{"compound": "CoSi2", "space_group": "I4/mmm", "method": "PBE", "enthalpy of formation [eV per atom]": -0.1, "lab value": "CoSi2 (Fm-3m): formation enthalpy = -103 kJ/mol"}
{"compound": "L12 LuAl3", "method": "PBEsol", "atomic volume [Å³ per atom]": 18}
{"compound": "TaS2", "system": "sheet, +3% biaxial strain in its plane", "method": "PBEsol", "E_vac − EF [eV]": 5.1}
{"compound": "trigonal CdZnSeTe", "space_group": "P3m1", "system": "(0001) plane strained biaxially by +0.5%", "method": "PET-OMat-S (machine-learned potential)", "lowest zone-centre optic mode frequency (negative when imaginary) [cm^-1]": 35.40}
{"compound": "rhombohedral ZrHfCN", "space_group": "R3m", "method": "LDA", "calculated band gap [eV]": 0.0}
{"compound": "trigonal Te", "space_group": "P3121", "system": "uniaxial strain ε = +1% along [1-100]", "method": "PBE+D3(BJ)", "atomic volume [Å³ per atom]": 32, "lab value": "unstrained Te (P3221): volume = 33.77 Å³/atom (diffraction)"}
{"compound": "hexagonal PbTaTe3", "space_group": "P63/mmc", "method": "PBEsol", "ρ [g/cm3]": 8.860, "average nearest-neighbor distance ⟨dNN⟩ [Å]": 2.932, "unit-cell parameter a [Å]": 7.621, "lattice parameter c [Å]": 5.745, "average distance from the Pb site to its 12 nearest neighbors [Å]": 3.661}
{"compound": "rhombohedral Fe2S3", "space_group": "R-3c", "system": "(0001) plane strained biaxially by -0.8%", "method": "PBE", "atomic volume [Å³ per atom]": 14}
{"compound": "Hg3Zn3SeTe5", "space_group": "P3m1", "method": "HSE06", "calculated band gap [eV]": 0.5}
{"compound": "trigonal WMoSe4", "space_group": "P-3m1", "system": "uniaxial strain ε = -1.5% along [11-20]", "method": "PBE+D3(BJ)", "E_strained − E_unstrained [meV atom⁻¹]": 2.748, "σ_uniaxial (tensile > 0) [GPa]": -2.942}
{"compound": "cubic perovskite MgTiO3", "method": "PBEsol", "calculated band gap [eV]": 1.7, "lab value": "MgTiO3 (R-3): band gap = 3.7 eV (298 K)"}
{"compound": "tetragonal In2BAlSb4", "space_group": "P-4m2", "method": "MACE-MPA-0 (machine-learned potential)", "enthalpy of formation [eV per atom]": 0.1}
{"compound": "L12 ScAl3", "method": "vdW-DF-cx", "elastic stiffness c44 [GPa]": 73.01, "Poisson's ratio from the Hill-averaged bulk and shear moduli": 0.182, "longitudinal acoustic velocity (polycrystalline average) [km s⁻¹]": 7.763, "polycrystalline transverse sound velocity [km s⁻¹]": 4.838, "Debye temperature from elastic constants [K]": 614.6, "lab value": "Poisson's ratio = 0.22 (L1_2, 298 K)"}
{"compound": "rocksalt HfC", "space_group": "Fm-3m", "method": "MS2", "Poisson's ratio from the Hill-averaged bulk and shear moduli": 0.192, "longitudinal acoustic velocity (polycrystalline average) [km s⁻¹]": 6.368, "polycrystalline transverse sound velocity [km s⁻¹]": 3.932, "Debye temperature from elastic constants [K]": 559.9, "lab value": "Poisson's ratio = 0.166 (polycrystal, 95% dense, 298 K), Debye temperature = 553 K (from elastic constants, per gram-atom basis, average or preferred value)"}
{"compound": "SnSSe", "system": "2D slab, biaxial in-plane strain ε = +1.6%", "method": "r2SCAN+rVV10", "calculated band gap [eV]": 1.4}
{"compound": "tetragonal GeBiSbTe4", "space_group": "I-4m2", "method": "PBEsol", "enthalpy of formation [eV per atom]": 0.0}